Simulation summary

1. Cd1 O6 Sr2 U1 (Fm-3m): r²SCAN volume 15.5 Å³/atom
2. PdIr2Si2 (P-3m1): r²SCAN volume 14.4 Å³/atom
3. Li3 O4 Ta1 (Pmn2$_{1}$): PET-MAD-S 1.6 (machine-learned potential) volume 11.2 Å³/atom; vs observed: Li3 O4 Ta1 (C2/c): volume 9.39 Å³/atom (diffraction)
4. C2H8CdI2N4Te2 (P21/c): r2SCAN+D3(BJ) volume 17.9 Å³/atom
5. PtCu3 (P4/nmm), +2.4% biaxial strain in the (001) plane: MEAM (force field) (remark: doubtful: it relaxed to a cell whose proportions differ from the given one's by over 8%) volume 12.9 Å³/atom
6. Cu1 Gd1 S1 Te1 (R-3m), ε_[0001] = +0.5%, uniaxial: PET-OMat-S (machine-learned potential) volume 24.3 Å³/atom
7. Al1 Ga1 In2 Sb4 (P3m1): r2SCAN+D3(BJ) volume 31.7 Å³/atom
8. V4WC4O (R-3m): r2SCAN+rVV10 volume 9.3 Å³/atom
9. Ba5Mg6 (P-6m2): PET-OMat-S (machine-learned potential) volume 40.2 Å³/atom
10. InGa2Sb3As6 (P3m1): AM05 volume 29.6 Å³/atom
11. P1 Ti1 (Fm-3m): r²SCAN volume 15.5 Å³/atom
12. CdGeP$_{2}$ chalcopyrite, biaxially strained by +4.5% in the (001) plane: GGA-PBEsol volume 22.8 Å³/atom; vs observed: unstrained CdGeP2 (I-42d): volume 22.15 Å³/atom (diffraction)